DFT results

compound  space group  functional  V/N [Å³/atom]  experiment
Nb₁₃Co₁₁Ge₁₂  Pm  r²SCAN  14  -
Ce₂O₂S  P3̄m1  r²SCAN+rVV10  19  -
Li₇BiS₂  P4₁2₁2  r²SCAN+rVV10  17  -
hexagonal La₂O₃  P3̄m1  PBE0  16  La2O3 (Ia-3): volume = 18.62 Å³/atom (diffraction)